{"formula": "CsMnAs", "sg": "No. 129", "xc": "r2SCAN+rVV10", "theoretical band gap [eV]": 1.04}
{"formula": "Hf5Sn2Te2Se10", "sg": "No. 6", "xc": "r2SCAN+rVV10", "ΔE_f [eV/atom]": -1.22}
{"formula": "LiInSi2Se6", "sg": "No. 9", "xc": "r2SCAN+rVV10", "volume [Å³/atom]": 26.3}
{"formula": "PbNi(SeO3)2", "sg": "No. 36", "xc": "PBE", "D_calc [g cm⁻³]": 5.72, "formation energy with respect to competing phases [meV/atom]": 22, "cohesive energy E_c [eV/atom]": 4.05, "experimental value": "PbNi(SeO3)2 (β, orthorhombic): density = 5.996 g/cm³ (single crystal, calculated from X-ray cell)"}
{"formula": "HgBrF", "sg": "No. 129", "xc": "r2SCAN+rVV10", "D_calc [g cm⁻³]": 8.53, "cohesive energy E_c [eV/atom]": 2.09}
{"formula": "HfTaRh2", "sg": "No. 123", "xc": "PBE", "D_calc [g cm⁻³]": 14.08, "cohesive energy E_c [eV/atom]": 7.09, "density of states at the Fermi level [per eV per atom]": 0.96}
{"formula": "Rb4SnO4", "sg": "P-1", "xc": "r²SCAN", "volume [Å³/atom]": 22.6, "experimental value": "volume = 22.45 Å³/atom (293 K, diffraction)"}
{"formula": "KCaBiI6", "sg": "No. 149", "xc": "HSE06", "theoretical band gap [eV]": 3.01}
{"formula": "Sr2RhH5", "sg": "P4/nmm", "xc": "PBE", "D_calc [g cm⁻³]": 4.21, "formation energy with respect to competing phases [meV/atom]": -14, "cohesive energy E_c [eV/atom]": 3.10, "experimental value": "Sr2RhH5 (fluorite-type metal lattice, Fm-3m): density = 4.2 g/cm³"}
{"formula": "Ba3Y2Cu2PtO10", "sg": "No. 12", "xc": "r²SCAN", "D_calc [g cm⁻³]": 6.88, "formation energy with respect to competing phases [meV/atom]": -10, "cohesive energy E_c [eV/atom]": 5.54}
{"formula": "WTcBr6", "sg": "P-31m", "xc": "r2SCAN+U+rVV10", "D_calc [g cm⁻³]": 5.54, "formation energy with respect to competing phases [meV/atom]": 25}
{"formula": "ThSe3", "sg": "P21/m", "xc": "r2SCAN+rVV10", "D_calc [g cm⁻³]": 6.70, "formation energy with respect to competing phases [meV/atom]": 6, "cohesive energy E_c [eV/atom]": 5.18, "experimental value": "density = 6.77 g/cm³ (ZrSe3 type, X-ray density from lattice parameters, X-ray diffraction)"}
{"formula": "TiCuGeAs", "sg": "No. 129", "xc": "r2SCAN+rVV10", "volume [Å³/atom]": 15.0}
{"formula": "Nb6Fe16Al4Si3", "sg": "No. 139", "case": "double counting: fixed, kelvin: 600", "xc": "PBEsol+DMFT at 600 K with a fixed double counting, paramagnetic", "charge gap of the paramagnetic DMFT solution [eV]": 0.0, "m*/m_band (DMFT)": 1.8, "γ_DMFT per f.u. [mJ/(mol K²)]": 154.1, "maximum persistent local moment μ_loc (one Cartesian component, paramagnetic DMFT) [Bohr magnetons]": 0.8, "largest single-axis instantaneous local moment from dynamical mean-field theory [Bohr magnetons]": 1.97}
{"formula": "KVO3", "sg": "No. 46", "xc": "r2SCAN+rVV10", "ΔE_f [eV/atom]": -2.53, "experimental value": "KVO3 (orthorhombic, Pbcm): formation enthalpy = -2.425 eV/atom"}
{"formula": "Ag3Mg8Al3S14", "sg": "No. 4", "case": "compare: mixture", "xc": "RPBE against the same mixture", "E_RPBE(compound) − E_RPBE(competing-phase mixture) [meV/atom]": -15}
{"formula": "Na2MgIn2S5", "sg": "No. 160", "case": "gap: HSE06, wavelength: 589, thickness: 500", "xc": "r2SCAN+rVV10 with independent particles and HSE06's gap, at long wavelengths", "n(0) (IPA)": 2.33, "independent-particle birefringence Δn in the long-wavelength limit": 0.047}
{"formula": "MnMo2O4", "sg": "No. 227", "case": "pH: 7", "xc": "a Pourbaix diagram (r2SCAN+U, with tabulated energies of ions and oxides)", "ΔG_pbx (pH 7, 1.23 V) [eV/atom]": 0.99, "proportion of atoms other than O and H forming aqueous or gaseous species at 1.23 V and pH 7 [%]": 67, "Pilling–Bedworth ratio for the O-containing solids formed at pH 7 and 1.23 V": 0.3}
{"formula": "WNi2B2", "sg": "Cmmm", "xc": "r²SCAN", "volume [Å³/atom]": 9.4}
{"formula": "Sr7Fe2O10", "sg": "No. 139", "xc": "r2SCAN+U", "ΔE_f [eV/atom]": -2.73}
{"formula": "U4Ga13", "sg": "No. 229", "xc": "PBE", "ΔE_f [eV/atom]": -0.21}
{"formula": "NiSeO4", "sg": "Cmcm", "xc": "HSE06", "decrease in HSE06 E_g on switching to the FM configuration [eV]": 0.19, "HSE06 band gap E_g for ferromagnetic ordering [eV]": 4.26}
{"formula": "WICl3", "sg": "No. 71", "xc": "HSEsol", "volume [Å³/atom]": 27.6}
{"formula": "K2Mn2O3", "sg": "P42/nnm", "xc": "PBE", "D_calc [g cm⁻³]": 3.14, "formation energy with respect to competing phases [meV/atom]": 148, "cohesive energy E_c [eV/atom]": 3.99}